## Al2In2BiAs2Sb (Pmm2)
PBE+D4 results
enthalpy of formation: -0.1 eV atom⁻¹

## tetragonal Ba2LiScO4 (P4/mmm), +0.5% equibiaxial strain in (001)
DFT (PBEsol) results
orientationally averaged effective hole mass (harmonic average): 0.945 m_e
strain energy: 0.435 meV per atom
average in-plane stress (tensile positive): 1.025 GPa

## SnGe13 (Cm)
SevenNet-l3i5 (machine-learned potential) results
enthalpy of formation: 0.0 eV atom⁻¹

## NbMoSe4 (P-6m2)
rev-vdW-DF2 results
D(E) averaged from about 0.2 eV below to about 0.2 eV above EF: 0.475 states/eV per atom

## Nb4VC2N3 (P-6m2)
DFT (PBEsol) results
mean atomic volume: 10 Å3/atom

## Ta3Co2NiB (Fd-3m)
DFT (PBE) results
total magnetic moment per atom: 0.0 Bohr magnetons per atom

## cubic FeCr2Te4 (Fd-3m)
DFT (r2SCAN) results
calculated band gap Eg: 0.0 eV

## cubic PtFeNi6 (Fm-3m)
DFT (PBEsol) results
mean atomic volume: 11 Å3/atom

## Ge2InGaTe5 (P3m1)
DFT (LDA) results
D(E) averaged from about 0.2 eV below to about 0.2 eV above EF: 0.333 states/eV per atom

## zinc-blende CdS (F-43m), +3% uniaxial strain along [001]
PW91 results
mean atomic volume: 26 Å3/atom
expt.: unstrained CdS (F-43m): volume 24.81 Å³/atom (diffraction)

## NiAs-type CrTe (P63/mmc), +5.4% shear strain between [1-100] and [0001]
LDA (VWN) results
total magnetic moment per atom: 1.9 Bohr magnetons per atom
expt.: unstrained CrTe (B8_1 (NiAs type), P63/mmc): saturation moment per atom 1.23 μB (given as 2S)

## monoclinic ordered Ga0.2Al0.8Sb (Cm), +2.4% equibiaxial strain in (100)
DFT (PBE) results
conduction-band effective mass: 0.05 m_e

## B2 LiAg
DFT (PBEsol) results
bulk modulus B: 50 GPa

## hexagonal CoAg3 (P-6m2), +2% equibiaxial strain in (0001)
MACE-MPA-0 (machine-learned potential) results
strain energy: 7.771 meV per atom
average in-plane stress (tensile positive): 3.565 GPa

## MoVS4, 2D slab, uniaxial strain of +2% in the sheet plane, transverse to the shortest primitive vector
vdW-DF results
D(E) averaged from about 0.2 eV below to about 0.2 eV above EF: 0.566 states/eV per atom
strain energy: 3.657 meV per atom
2D uniaxial stress σ (positive in tension): 1.849 N/m

## cubic MgMn2S4 (Fd-3m), uniaxial strain ε = -1.5% along [110]
DFT (LDA) results
total magnetic moment per atom: 0.6 Bohr magnetons per atom

## tetragonal KBiO2 (P4mm)
r²SCAN+D4 results
calculated band gap Eg: 1.3 eV

## WRh3 (P63/mmc)
DFT (PBEsol) results
D(E) averaged from about 0.2 eV below to about 0.2 eV above EF: 0.766 states/eV per atom

## cubic Sr2TiSnO6 (Fm-3m), +1% equibiaxial strain in (001)
DFT (PBEsol) results
ρ_calc: 5.695 g/cm^3
average nearest-neighbor distance: 2.131 angstrom
min. Sn–1NN distance: 2.024 angstrom
maximum first-shell bond length around tin: 2.053 angstrom
relative change in the (001) interplanar spacing: -0.578 %

## monoclinic HfGeSi4N8 (Pm), -1.2% equibiaxial strain in (001)
GFN1-xTB (tight binding) results
calculated band gap Eg: 2.0 eV

## orthorhombic NbTa5IrPt (Pmm2)
revPBE results
remark: doubtful: it includes the strain energy of another functional's geometry
enthalpy of formation: -0.4 eV atom⁻¹

## monoclinic TiSnS4 (Pc)
DFT (PBEsol) results
average distance from the Ti site to its 7 nearest neighbors: 2.491 angstrom

## trigonal PbGeSi6 (P3m1)
DFT (r2SCAN) results
D(E) averaged from about 0.2 eV below to about 0.2 eV above EF: 0.128 states/eV per atom

## In2CO (R-3m), -0.8% uniaxial strain along [0001]
DFT (PBE) results
mean atomic volume: 14 Å3/atom

## Mg2LaTaO6 (R-3), +2% biaxial strain in the (0001) plane, other dimensions held
DFT (PBEsol) results
conduction-band effective mass: 0.82 m_e

## Ge3Si (P-3m1), +0.8% uniaxial strain along [0001]
Tersoff (force field) results
softest optical mode frequency at q = 0 (negative if unstable): 78.84 1/cm

## trigonal Ga2AlP2As (P3m1), -1.2% equibiaxial strain in (0001)
PET-OMAD-S (machine-learned potential) results
mean atomic volume: 21 Å3/atom

## cubic CrSi2 (Fm-3m)
DFT (r2SCAN) results
D(E) averaged from about 0.2 eV below to about 0.2 eV above EF: 0.381 states/eV per atom
average vF: 7.396 10⁵ m/s
spin polarization near the Fermi level: -3.24 %
maximum atom-resolved spin moment: 3.138 μB
structural energy difference relative to the P6422 form: 396.2 meV per atom

## monoclinic VSnAs2Cl2 (P2/m), under 1 GPa pressure
rVV10 results
maximum first-shell bond length around arsenic: 2.528 angstrom
volumetric change: -2.076 %

## orthorhombic HfTi2TaSi4 (Pmmm), under 16 GPa pressure
DFT (r2SCAN) results
calculated band gap Eg: 0.0 eV

## monoclinic ScAu2FeO4 (C2/m), -0.5% equibiaxial strain in (001)
DFT (PBE) results
maximum atom-resolved spin moment: 3.809 μB
strain energy: 0.565 meV per atom
average in-plane stress (tensile positive): -1.035 GPa

## SiGe (C2/m), -0.75% biaxial strain in the (100) plane
GLLB-SC results
remark: doubtful
conduction-band effective mass: 0.28 m_e